DFT results

crystal & symmetry & case & theory & remark & result & lab value \\
\hline
cubic Ga$_3$ZrIr$_4$ & Im$\bar{3}$m & - & PET-MAD-S 1.6 (machine-learned potential) & without LO-TO splitting & highest zone-center phonon 251 cm⁻¹ & - \\
tetragonal Al$_3$HgLa & I4mm & - & DFT-PBE & - & theoretical band gap 0.00 eV & - \\
monoclinic Ge$_3$Si$_5$ & Cm & -0.75% uniaxial strain along [100] & DFT-PBEsol & - & lattice constant a 12.83 Å; lattice constant b 3.908 Å; lattice constant c 6.758 Å; density 3.564 g/cm³; mean distance to the nearest neighbour 2.367 Å; shortest distance from Si to its first shell of neighbours 2.342 Å & - \\
TaNbO5 & Pm & +1.5% biaxial strain in the (001) plane & DFT-PBEsol & - & energy relative to the unstrained cell 8.592 meV/atom; mean in-plane stress, positive in tension 6.928 GPa & - \\
cubic GaAgK$_2$H$_6$ & Fm$\bar{3}$m & at 9 GPa & DFT-PBEsol & - & theoretical band gap 0.00 eV & - \\
orthorhombic Zr$_3$HfO$_8$ & Amm2 & -3% biaxial strain in the (001) plane & SevenNet-0 (machine-learned potential) & - & volume 11.1 Å³ per atom & - \\
hexagonal TaN & P6$_3$/mmc & - & DFT-r2SCAN & - & volume 10.8 Å³ per atom & volume = 9.89 Å³/atom (diffraction) \\
α-PbF$_2$ & Pnma & +1% biaxial strain in the (010) plane, other dimensions held & DFT-PBEsol & doubtful & electron effective mass 0.87 electron masses & - \\
monoclinic Sb$_2$FeAlO$_6$ & C2/m & - & WC & doubtful & largest spin moment on one atom 2.254 μB & - \\
trigonal MoSeS & P$\bar{3}$m1 & - & PBE+D3(BJ) & - & lowest optical phonon at the zone centre (negative if imaginary) 32.33 cm⁻¹; mean electronic relative permittivity 13.63; long-wavelength refractive index (mean over directions) 3.693 & - \\
cubic Ga$_3$Mg & Pm$\bar{3}$m & - & BLYP & - & volume 20.8 Å³ per atom & - \\
Nb5As6 & P63/mcm & - & DFT-r2SCAN & - & volume 18.9 Å³ per atom & - \\